Calculated properties

| formula | space group | theory | result | measured |
|---|---|---|---|---|
| Na4SnO4 | P-43m | r2SCAN | volume 14.3 Å³ per atom | Na4SnO4 (P-1): volume = 15.05 Å³/atom (293 K, diffraction) |
| MnLaLiTe3 | Cmcm | r2SCAN | energy of formation -1.23 eV per atom | - |
| VP2O7 | P21 | r2SCAN+U | energy of formation -2.46 eV per atom | - |
| In(OH)2F·H2O | Pc | r2SCAN+rVV10 | density 4.09 g/cm³; energy above competing phases -5 meV/atom; cohesive energy 3.90 eV/atom | - |
| BiCs4SbCl12 | R-3m | HSE06 | computed least direct gap 1.37 eV | - |
| BiMgCs | P4/nmm | HSE06 | computed least direct gap 1.11 eV | - |
| Ca6PtCd3 | Immm | r2SCAN | net moment 0.00 μB per atom | - |
| Mn2Tl2O7 | Fd-3m | r2SCAN+U | largest atomic moment 2.70 μB; magnetisation 0.57 T; lead of parallel spins over the best other order 19 meV per magnetic atom | ordered moment = 2.907 μB (for Mn, neutron powder diffraction), saturation magnetisation = 0.4 T |
| ZnPd2P | Pmn21 | r2SCAN | bulk modulus 141 GPa | - |
| FeRa2GeO6 | P21 | r2SCAN | computed band gap 1.21 eV | - |
| IrYB | P42/mmc | PBE | volume 17.5 Å³ per atom | - |
| LaRhSb | P63/mmc | r2SCAN | density 8.02 g/cm³; energy above competing phases 27 meV/atom; cohesive energy 5.05 eV/atom; states at Fermi level 1.14 per eV per atom | - |